Calculations on monoclinic Te2SeSO8 (Cm) (+3% biaxial strain in the (010) plane, other dimensions held) with HSE yield a calculated smallest direct gap of 4.433 eV.
With HSE, we obtain for CdZnSeTe (I2<sub>1</sub>2<sub>1</sub>2<sub>1</sub>) (at 4 gigapascals) a calculated smallest direct gap of 1.755 eV.
Calculations on Ba<sub>2</sub>NF (R-3m) with DFT-LDA yield a calculated smallest direct gap of 0.735 eV.
With HSEsol, we obtain for NaLaAuBi (F-43m) a calculated smallest direct gap of 0.564 eV.
Calculations on GaAlB2N4 (R3m) (at 9 GPa) with GGA-PBEsol yield a calculated smallest direct gap of 3.649 eV.
Calculations on MgCdZnO<sub>3</sub> (P3m1) (-1.5% biaxial strain in (0001), no Poisson relaxation) with B1WC yield a calculated smallest direct gap of 1.832 eV.
Calculations on YLu<sub>3</sub>S<sub>8</sub> (P1) (cell parameters taken from YSc<sub>3</sub>S<sub>8</sub>) with vdW-DF-C09 yield a calculated smallest direct gap of 1.821 eV.
Calculations on FeOCl-type ZrNBr with DFT-LDA yield a calculated smallest direct gap of 1.715 eV.
Calculations on MgSiF6 (R-3) with r2SCAN+D4+SOC yield a calculated smallest direct gap of 9.067 eV.
With mBEEF, we obtain for GeSiC2 (R3m) (+2.4% shear strain between [1-100] and [0001]) a calculated smallest direct gap of 2.288 eV.
Calculations on skippenite (Bi<sub>2</sub>Se<sub>2</sub>Te) (R-3m) (biaxially strained by +1.5% in the (0001) plane) with DD-r2SCANH yield a calculated smallest direct gap of 1.101 eV. When unstrained Bi2Se2Te (alloy, R-3m) is measured, the band gap is 0.25 eV (ARPES at 10-80 K).
With HSE, we obtain for cubic Si<sub>3</sub>N<sub>4</sub> (+1.6% strain applied along the [001] axis) a calculated smallest direct gap of 4.624 eV. As measured, unstrained Si3N4 (cubic spinel, Fd-3m) has a band gap of 4.8 eV (powder, soft X-ray absorption and emission spectroscopy).